DFT results

| formula | space group | case | method | remark | result | observed |
|---|---|---|---|---|---|---|
| InSnBi | F-43m, No. 216 | (110) surface, film 10.3 angstroms in thickness | DFT (r2SCAN) | - | work function φ 4.13 eV | - |
| HfPt3Se8 | - | substitutional Fe impurity at the Pt site (Fe(Pt)) (site 2 of 2) in a sheet, substitution level 1/9 | DFT-PBEsol | - | work function φ 5.17 eV | - |
| Au4Sn2Bi3 | C2/m, No. 12 | (010) surface, film 6.3 angstroms in thickness | PET-OMat-S (machine-learned potential) | - | surface energy 0.44 J m-2 | - |
| HfO2 (hafnium dioxide) | Pca21, No. 29 | - | N12-SX | - | calculated largest E_g near the Fermi energy 6.286 eV; calculated E_LUMO − E_HOMO 6.286 eV | HfO2 (phase not stated): band gap 5.5 eV |
| Sn2BiSbS5 | Cm | - | mBJ | doubtful: the gap is so narrow that the bands may be inverted | reciprocal of the direction-averaged inverse hole effective mass 0.286 m0 | - |
| delafossite ScCuO2 | R-3m | Ag substituting for Sc, 14.3% Ag | hybrid DFT (HSE06) | - | calculated largest E_g near the Fermi energy 3.104 eV; calculated E_LUMO − E_HOMO 0.480 eV; net spin magnetization integrated over the cell 2 μB; largest local magnetic moment (spin contribution) 0.506 μB | undoped ScCuO2 (3-layer polytype, R-3m): optical gap 3.88 eV (powder, UV-vis absorption spectra) |
| GeSbTe3 | P21/m, No. 11 | - | rev-vdW-DF2 | - | enthalpy of formation -0.07 eV/atom | - |
| ZrNb2MoN4 | P3m1, No. 156 | (11-20) surface, film 6.0 angstroms in thickness | hybrid DFT (HSE06) | - | average DOS within approximately ±0.2 eV of the Fermi level 0.299 states/eV per atom | - |
| HfTiSnS6 | - | neutral S vacancy (V(S)) (site 1 of 2) in a sheet, supercell size: 36 atoms | DFT-PBEsol | - | conduction band minimum below the vacuum level 5.63 eV | - |
| L12 TaRh3 | - | substitutional vanadium impurity at the Rh site, substitution level 1/24 | hybrid DFT (HSE06) | doubtful: it includes the strain energy of another functional's geometry | substitution energy 0.41 eV | - |
| LiHfZrN3 | C2/m, No. 12 | - | PET-OMat-S (machine-learned potential) | - | cell volume per atom 11.8 Å^3/atom | - |
| Hf4PdPtNi2Si4 | Pm | - | hybrid DFT (HSE06) | - | density ρ 10.02 g cm⁻³; average nearest-neighbor distance 2.514 Å; lattice parameter along the a axis 7.237 Å; lattice parameter b 4.179 Å; lattice constant c 7.240 Å; angle β between the conventional lattice vectors a and c 109.5 ° | - |